Ga-I / DFT-PBE / DOS within ~0.2 eV of E_F: 0.225 states/eV per atom / Fermi velocity averaged over the Fermi surface: 7.475 10⁵ m/s
β-CoAl, +0.75% uniaxial strain parallel to [110] / DFT-r2SCAN / DOS within ~0.2 eV of E_F: 0.349 states/eV per atom / free-carrier plasma energy averaged over all directions: 3.794 eV / ρ × λ (directional average): 19.74 10⁻¹⁶ Ω m² / strain energy E_s: 0.717 meV atom⁻¹ / σ (uniaxial, tension positive): 2.629 GPa
BaCd2Sb2 (P-3m1) / DFT-PBEsol (remark: doubtful) / DOS within ~0.2 eV of E_F: 0.034 states/eV per atom
C15 Laves phase BaPd2 / DFT (LDA) / DOS within ~0.2 eV of E_F: 0.243 states/eV per atom
HfIr3 (Pm-3m) / DFT-r2SCAN / DOS within ~0.2 eV of E_F: 0.640 states/eV per atom / Fermi velocity averaged over the Fermi surface: 5.155 10⁵ m/s
Nb2AlC (P63/mmc), fixed Nb2SC cell / DFT-PBE / DOS within ~0.2 eV of E_F: 0.347 states/eV per atom
TaSiC2 (P3m1) / DFT-PBEsol / DOS within ~0.2 eV of E_F: 0.482 states/eV per atom / Fermi velocity averaged over the Fermi surface: 3.354 10⁵ m/s / isotropic shear modulus μ (Hill approximation): 101.0 GPa / polycrystalline Young's modulus (Hill): 260.9 GPa / elastic modulus C11: 379.2 GPa / elastic modulus C12: 125.5 GPa
Ti2VCN2 (I4mm) / DFT-PBE / DOS within ~0.2 eV of E_F: 0.452 states/eV per atom
rutile-type RuO2, +1% uniaxial strain parallel to [110] / DFT-PBEsol / DOS within ~0.2 eV of E_F: 0.582 states/eV per atom / free-carrier plasma energy averaged over all directions: 3.693 eV / ρ × λ (directional average): 11.25 10⁻¹⁶ Ω m² / strain energy E_s: 1.454 meV atom⁻¹ / σ (uniaxial, tension positive): 4.367 GPa [lab value: unstrained RuO2 (P42/mnm): plasma energy 5.22 eV (Drude term of Drude-Lorentz fit, bulk)]
Li (Im-3m), (111) in-plane biaxial strain of -1.5% / DFT-r2SCAN / DOS within ~0.2 eV of E_F: 0.437 states/eV per atom / Fermi velocity averaged over the Fermi surface: 9.265 10⁵ m/s / free-carrier plasma energy averaged over all directions: 7.009 eV / free-carrier plasma energy in the ab plane: 7.040 eV / c-axis Drude plasma frequency: 6.946 eV / ρ × λ (directional average): 9.525 10⁻¹⁶ Ω m² [lab value: unstrained Li (Im-3m): plasma energy 6.4 eV (Drude fit to optical data), plasma energy 6.4 eV (by fitting optical data)]
TiNbC2 (P4/mmm) / DFT-PBE / DOS within ~0.2 eV of E_F: 0.331 states/eV per atom / Fermi velocity averaged over the Fermi surface: 6.238 10⁵ m/s
WTaAl2 (P4/mmm) / DFT-PBE / DOS within ~0.2 eV of E_F: 0.606 states/eV per atom / Fermi velocity averaged over the Fermi surface: 4.845 10⁵ m/s